Simulation summary

When Bi1 F6 Rb2 (P21/c) is calculated with HSE06, the calculated Eg (direct) is 1.54 eV and the calculated Eg^SOC is 1.51 eV.

When Ag1 As1 In2 Te2 (I-4m2) is calculated with GW (G0W0@HSE06), the calculated Eg (direct) is 0.74 eV.

We ran GW (G0W0@HSE06) on Cu1 In2 P1 S2 (I-4m2) and found that its calculated Eg (direct) is 1.17 eV, its calculated Eg^SOC is 1.15 eV and its calculated direct band gap with SOC is 1.15 eV.

When F31 Sr7 Y6 (R3) is calculated with HSE06, the calculated Eg (direct) is 1.72 eV.

We ran GW (G0W0@HSE06) on Au1 Cu1 Se4 (P21/m) and found that its calculated Eg (direct) is 1.20 eV, its calculated Eg^SOC is 0.62 eV and its calculated direct band gap with SOC is 1.22 eV. In the lab, it shows an optical gap of 0.52 eV (roughly, at room temperature, by diffuse reflectance).

We ran r2SCAN+rVV10 on Ag2 Br8 Ca1 Np1 (P2/m) and found that its calculated Eg (direct) is 0.79 eV.

We ran G0W0@HSE06 on α-FeP4 (P21/c) (on the r2SCAN structure) and found that its calculated Eg (direct) is 1.91 eV. In the lab, it shows a band gap of 0.32 eV (monoclinic, 300 K, thermal gap, twice the resistivity activation energy, resistivity vs temperature).

We ran GW (G0W0@r2SCAN) on Ag1 Bi1 Ca2 S4 (Fmm2) and found that its calculated Eg (direct) is 1.59 eV, its Z_VBM is 0.76, its QP weight at the CBM is 0.79, its calculated Eg^SOC is 0.84 eV and its calculated direct band gap with SOC is 0.92 eV.

We ran HSE06 on CoFeCr4S8 (F-43m) and found that its calculated Eg (direct) is 1.94 eV.

We ran evGW0 on barite-type barium chromate (r2SCAN-optimized structure) and found that its calculated Eg (direct) is 5.57 eV. In experiments on BaCrO4 (Pnma), the band gap is 2.63 eV.

We ran G0W0@r2SCAN, plus r2SCAN's shift by spin-orbit coupling on Cs1 Cu1 S3 Zr1 (Cmcm) (r2SCAN-optimized structure) and found that its calculated Eg (direct) is 1.73 eV. In experiments on Cs1 Cu1 S3 Zr1 (Cmcm), the band gap is 1.42 eV (diffuse reflectance).

When Ag2 Ca1 F6 (P-1) is calculated with HSE06, the calculated Eg (direct) is 2.94 eV.

When tetragonal scheelite bismuth orthovanadate (I41/a) is calculated with GW (G0W0@r2SCAN), the calculated Eg (direct) is 3.37 eV, the calculated Eg^SOC is 3.16 eV and the calculated direct band gap with SOC is 3.23 eV.

We ran G0W0@PBE on γ-cuprous bromide (F-43m) (r2SCAN-optimized structure) and found that its calculated Eg (direct) is 2.27 eV. As measured, CuBr (F-43m) has a band gap of 2.98 eV (zincblende).

When Lu2 O6 Sr3 (I4/mmm) is calculated with GW (G0W0@r2SCAN), the calculated Eg (direct) is 5.06 eV, the calculated Eg^SOC is 4.79 eV and the calculated direct band gap with SOC is 4.81 eV.

When Cu1 O5 Os1 Sr1 (C2/c) is calculated with HSE06, the calculated Eg (direct) is 0.85 eV.

When ordered AgIn0.5Ga0.5S2 (I-4) is calculated with GW (G0W0@r2SCAN), the calculated Eg (direct) is 2.10 eV, the calculated Eg^SOC is 2.09 eV and the calculated direct band gap with SOC is 2.09 eV.

We ran G0W0@r2SCAN, plus r2SCAN's shift by spin-orbit coupling on chalcopyrite AIS (r2SCAN-optimized structure) and found that its calculated Eg (direct) is 1.70 eV. In experiments on AgInS2 (I-42d), the band gap is 1.9 eV (chalcopyrite, 298 K, low-temperature form).

When ordered CuBSe1.5S0.5 (C2) is calculated with GW (G0W0@r2SCAN), the calculated Eg (direct) is 2.51 eV, the calculated Eg^SOC is 2.50 eV and the calculated direct band gap with SOC is 2.50 eV.

When K2 Na1 Np2 O7 (Cmc21) is calculated with r2SCAN, the calculated Eg (direct) is 1.05 eV.

We ran GW (G0W0@HSE06) on As1 Cu3 S3 Se1 (Cm) and found that its calculated Eg (direct) is 0.74 eV.

We ran G0W0@r2SCAN, plus r2SCAN's shift by spin-orbit coupling on sulvanite-type copper niobium selenide (r2SCAN-optimized structure) and found that its calculated Eg (direct) is 2.74 eV. In experiments on Cu3NbSe4 (P-43m), the smallest direct gap is 2.45 eV (powder, optical absorption).

When wurtzite-stannite copper cadmium germanium sulfide (Pmn21) (r2SCAN-optimized structure) is calculated with G0W0@HSE06, the calculated Eg (direct) is 2.00 eV. Experiment gives Cu2CdGeS4 (Pmn21) a band gap of 2.05 eV (orthorhombic).

When Co3 O8 Te1 (C2/m) is calculated with HSE06, the calculated Eg (direct) is 2.28 eV and the calculated Eg^SOC is 2.12 eV.